Calculated properties

Task: estimate the DFT-PBEsol result for W2Cu5Pt7Pd2 (I-42m).
Answer: volume 13.9 Å3/atom

As measured, As (R-3m) has a volume of 21.33 Å³/atom (78 K, diffraction).
Q: What does SevenNet-0 (machine-learned potential) give for As (Pm-3m)?
A: The volume is 20.3 Å3/atom.

Task: estimate the DFT-PBEsol result for ErPt2Zn3 (P6/mmm).
Answer: volume 16.8 Å3/atom

Task: estimate the PET-OMAD-S (machine-learned potential) result for SnSi5C6 (R3) (uniaxial [0001] strain of -1%).
Answer: volume 11.1 Å3/atom

Q: What does DFT-r2SCAN give for Hf3Ge2SiN8 (R3m)?
A: The volume is 11.4 Å3/atom.

Task: estimate the DFT-PBEsol result for KFeO3 (R-3).
Answer: volume 13.0 Å3/atom

Q: What does PET-OMAD-S (machine-learned potential) give for TaZr2Ru4Ge2Si2 (Immm)?
A: The volume is 15.4 Å3/atom.

Task: estimate the MACE-MPA-0 (machine-learned potential) result for Ni3AuSn2 (P6_3/mmc) (biaxial ε∥ = +0.75%, (0001) plane).
Answer: volume 17.1 Å3/atom

Measurements on unstrained Ti3Cu4 (I4/mmm) find a volume of 13.86 Å³/atom (diffraction).
Q: What does DFT-PBEsol give for Ti3Cu4 (I4/mmm) (uniaxial [110] strain of +1.5%)?
A: The volume is 13.5 Å3/atom.

Q: What does DFT-r2SCAN give for W2CoAg (Pmm2) (6 GPa)?
A: The volume is 14.3 Å3/atom.

Q: What does DFT-r2SCAN give for LuZnSn2 (P4/nmm)?
A: The volume is 22.2 Å3/atom.

When Ti2Pd3 (Cmcm) is measured, the volume is 15.33 Å³/atom (diffraction).
Q: What does DFT-r2SCAN give for Ti2Pd3 (Cmcm)?
A: The volume is 15.4 Å3/atom.